Ni$_{6}$Li$_{2}$B in Fm-3m by DFT (PBE) → formation energy per atom -0.11 eV per atom
CuAgB$_{2}$S$_{4}$ in I-4 by HSE06 hybrid DFT → computed band-gap energy 2.94 eV
iodine oxide trifluoride in P2$_{1}$2$_{1}$2$_{1}$ by HSE06+D3 → computed smallest direct band-gap energy E$_{g}$,dir 5.04 eV, ρ 4.18 g/cm^3, ΔE vs. competing phases 4 meV/atom
Ni$_{9}$Ta$_{2}$Mg in P-3m1 by DFT (PBEsol) → ρ 10.76 g/cm^3, density of states at the Fermi energy 0.14 per eV per atom
orthorhombic AIS by HSE06 hybrid DFT → average volume per atom 24.9 Å³ per atom; vs measured: volume 24.22 Å³/atom (diffraction)
lanthanum monogermanide in Cmcm by r2SCAN meta-GGA → average volume per atom 26.9 Å³ per atom; vs measured: volume 26.46 Å³/atom (diffraction)
RbSb in P212121 by an optimally tuned hybrid (PBE-based) → optimally tuned α$_{SR}$ 27.5 %, ⟨r²⟩ − ⟨r⟩² of the Wannier function used for tuning 7.86 Å²
LaVO3 in Pnma by r²SCAN+U → largest local moment 1.47 μB, net magnetization 0.00 T, energy gain of the FM state over the most stable alternative spin configuration -25 meV per magnetic atom; vs measured: ordered moment 1.2 μB (for V)
half-Heusler ZnNiSb by r2SCAN meta-GGA → magnetic moment 0.00 Bohr magnetons per atom
MgSbAsO$_{6}$ in P312 by r2SCAN meta-GGA → average volume per atom 10.8 Å³ per atom
SnPtHo in P-62m by r2SCAN meta-GGA → formation energy per atom -1.19 eV per atom
orthorhombic calcium titanium oxide by r²SCAN+U → formation energy per atom -3.46 eV per atom; vs measured: formation enthalpy -1658.5 kJ/mol, or -3.4379 eV/atom (perovskite, 298 K)
Be$_{3}$NiTc$_{2}$ in P6$_{3}$/mmc by r2SCAN meta-GGA → bulk modulus 242 GPa
CaB$_{2}$C$_{6}$ in Amm2 by r2SCAN meta-GGA → ρ 2.16 g/cm^3, ΔE vs. competing phases 49 meV/atom, atomisation energy per atom 6.88 eV per atom
cesium zinc manganese telluride Cs2ZnMn2Te4 in P42/nnm by HSE06 hybrid DFT → computed smallest direct band-gap energy E$_{g}$,dir 2.73 eV
Be$_{2}$SrK$_{2}$F$_{8}$ in R-3m by r2SCAN meta-GGA → ρ 3.28 g/cm^3, ΔE vs. competing phases -3 meV/atom, atomisation energy per atom 5.00 eV per atom